Computed values

| compound | symmetry | functional | result | lab value |
|---|---|---|---|---|
| Hg11Ga4P4Cl16 | C2/m | HSE | calculated E_g^dir 3.01 eV; bandgap calculated with spin–orbit coupling (SOC) 2.79 eV; calculated spin-orbit-corrected direct band-gap energy 3.08 eV | - |
| O4 Pb3 | Pbam, No. 55 | GW (G0W0@r2SCAN) | calculated E_g^dir 2.78 eV; quasiparticle weight at the valence band maximum 0.76; quasiparticle weight at the conduction band minimum 0.78; bandgap calculated with spin–orbit coupling (SOC) 2.18 eV; calculated spin-orbit-corrected direct band-gap energy 2.75 eV | O4 Pb3 (red lead, P42/mbc): band gap 2.14 eV |
| Ag1 Bi2 O8 Pu1 | C2/m, No. 12 | HSE | calculated E_g^dir 0.65 eV | - |
| Hf1 S2 | P6₃/mmc, No. 194 | r2SCAN+rVV10 | calculated E_g^dir 2.00 eV; bandgap calculated with spin–orbit coupling (SOC) 1.32 eV | Hf1 S2 (1T, CdI2-type, P-3m1): band gap 1.99 eV (300 K, optical absorption) |